Formula & Symmetry & Case & Functional & Remark & Result & experiment \\
\hline
cubic CaIn & Pm3̄m, cubic & +1% [111] uniaxial strain & LAK & - & electronic density of states near the Fermi level (within about 0.2 eV) 0.432 states/eV per atom; ⟨vF⟩ 9.789 10⁵ m/s & - \\
cubic perovskite PTO & - & - & GGA-PBE & - & heat of formation -2.27 eV per atom & PbTiO3 (P4mm): formation enthalpy = -1191 kJ/mol (single crystal, 298 K, Knudsen effusion mass spectrometry with DSC heat capacities) \\
cubic yttrium trifluoride (YF₃) & Pm3̄m, cubic & - & BLYP & - & volume 21.3 Å^3/atom & YF3 (Pnma): volume = 11.95 Å³/atom (diffraction) \\
tetragonal ordered Zr₀.₅Ti₀.₅O₂ & P4̄m2, tetragonal & - & GGA-PBE & - & volume 10.9 Å^3/atom & - \\
Cd5Zn2S7 & R3m & - & GGA-PBEsol & - & lattice constant a 4.017 angstrom; length of lattice vector c 69.58 angstrom; ρ 4.699 g/cm^3; avg. NN distance rNN 2.435 angstrom & - \\
monoclinic BGa₇N₈ & Pm, monoclinic & - & GFN1-xTB (tight binding) & - & compression modulus 114 GPa & - \\
hexagonal Pb₂V & P6₂22, hexagonal & - & GGA-PBEsol & - & electronic density of states near the Fermi level (within about 0.2 eV) 0.785 states/eV per atom; spin polarisation near the Fermi level 16.19 %; maximum site-projected spin moment 1.335 μB & - \\
Nb₃S₄Se₂ & - & 2D sheet & GGA-PBE & doubtful & WF 5.78 eV & - \\
t-hafnia & - & - & GGA-PBE & - & computed minimum vertical band gap 4.756 eV & HfO2 (phase not stated): smallest direct gap = 5.9 eV \\
hcp Sc & P63/mmc & +0.75% biaxial strain in the (10-10) plane & r²SCAN & - & computed bandgap 0.00 eV & unstrained Sc (P63/mmc): band gap = 0 eV (a metal, no gap) \\
orthorhombic NiSiZr & Pnma, orthorhombic & - & GGA-PBE & - & maximum site-projected spin moment 0.000 μB & - \\
orthorhombic N₂VW & Pmn2₁, orthorhombic & +1.5% (001) biaxial strain & r²SCAN & - & volume 11.5 Å^3/atom & - \\
orthorhombic niobium disilicide (NbSi₂) & Cmcm, orthorhombic & - & GGA-PBEsol & - & heat of formation -0.50 eV per atom & NbSi2 (P6222): formation enthalpy = -138 kJ/mol (298 K) \\
α-O₄Sr₂V & I4/mmm, tetragonal & - & r²SCAN & - & ρ 5.243 g/cm^3; avg. NN distance rNN 2.100 angstrom; lattice constant a 3.801 angstrom; length of lattice vector c 12.72 angstrom; average distance from the V site to its 6 nearest neighbors 1.935 angstrom & a = 3.837, c = 12.543 Å (powder, 280 K, high-resolution synchrotron XRD) \\
orthorhombic Al₃Cu₂Ir & Fmm2, orthorhombic & - & r²SCAN & - & volume 13.7 Å^3/atom & - \\
triclinic CuH₁₂N₂O₆Si & P1̄, triclinic & - & HSE & - & computed bandgap 3.85 eV & - \\
Ag4I3Cl & Pm-3m & - & GGA-PBE & - & compression modulus 36 GPa & - \\
HgIn & P-6m2 & - & CHGNet 0.3.0 (machine-learned potential) & without LO-TO splitting & highest optical phonon frequency at Γ 33 1/cm & - \\
monoclinic ordered Sn₀.₅Ge₀.₅ & Pm, monoclinic & +3.38% [010]/[001] shear strain & GGA-PBEsol & - & electronic density of states near the Fermi level (within about 0.4 eV) 0.090 states/eV per atom; E(ε) − E(0) 2.860 meV/atom; shear stress τ 0.944 GPa & - \\
cubic strontium plumbate (SrPbO₃) & Pm3̄m, cubic & in the unit cell of SrTiO₃ & GGA-PBE & doubtful: the gap is so narrow that the bands may be crossed or inverted & computed minimum vertical band gap 2.389 eV & unstrained SrPbO3 (Pnma): band gap = 1.76 eV (optical) \\
TaVO5 & P21/m & -1% uniaxial strain along [100] & GGA-PBEsol & - & computed minimum vertical band gap 1.696 eV & - \\
trigonal NiPtRuSi₆ & P3m1, trigonal & - & PET-OMat-S (machine-learned potential) & - & volume 15.0 Å^3/atom & - \\
tetragonal NbO₆RuSr₂ & P4/mmm, tetragonal & - & GGA-PBEsol & - & ρ 6.180 g/cm^3; avg. NN distance rNN 2.113 angstrom; lattice constant a 3.983 angstrom; length of lattice vector c 7.879 angstrom; average distance from the Ru site to its 5 nearest neighbors 1.993 angstrom & - \\
MnTe & P63/mmc & - & GGA-PBE & - & net magnetic moment μ 1.02 μ_B/atom & - \\